Calculated properties

Ti₃F₆Br₂Cl₄ (No. 12); PET-MAD-S 1.6+D3(BJ) (machine-learned potential); cell volume per atom: 23 A^3/atom
ZrTi3Si8 (Amm2); PBEsol; density of states within about 0.4 eV of the Fermi energy: 0.285 states/eV per atom
ZnCdSe₂ (No. 156); PBE; theoretical smallest direct gap: 0.763 eV; vs observed: ZnCdSe2 (alloy, F-43m): band gap = 2.1 eV (experimental value quoted from Adachi's 2009 compilation)
Co₂ZnS₄ (No. 227), neutral S vacancy defect, 28-atom simulation cell, with respect to the elemental phases; revPBE (remark: doubtful: it includes the strain energy of another functional's geometry); energy of formation: 1.9 eV
cinnabar-type mercury(II) telluride, Se-on-Te substitution, 1 in every 12 substituted; HSE06@PBE; theoretical maximum bandgap in the neighbourhood of the Fermi energy: 0.796 eV; theoretical energy separation between the highest filled and lowest empty states: 0.796 eV; vs observed: undoped HgTe (F-43m): band gap = 0.0 eV (300 K)
GeSi₃(100) surface (No. 12), H-terminated 18.9 Å slab; LDA; valence band maximum below the vacuum level: 4.7 eV
Zn₂CdMgSeTe₃ (No. 6); PET-OMAD-S+D3(BJ) (machine-learned potential); bulk elastic modulus: 50 GPa
diniobium pentoxide (Nb₂O₅) (No. 59); GLLB-SC; theoretical VBM–CBM gap: 4.5 eV; vs observed: Nb2O5 (U3O8 type): band gap = 3.3 eV
ThSbTe (P4/nmm), La substituting for Th, 1 in 8; r²SCAN+D3(BJ)-ATM (remark: doubtful: it includes the strain energy of another functional's geometry); ΔE_sub: -1.1 eV
YLa₃O₆ (No. 156), neutral O vacancy defect (site 2 of 6), 30-atom simulation cell, with respect to the elemental phases; LDA (remark: doubtful: it includes the strain energy of another functional's geometry); energy of formation: 6.6 eV
CaMgTe2 (P3m1), (11-20) surface, 11.8 Å film; HSE06; electron affinity: 2.6 eV
In3Ga4P2As5 (R3m); PET-OMAD-S (machine-learned potential); single-crystal elastic constant C44: 26.32 GPa; νH: 0.285; empirical-model Hv: 4.666 GPa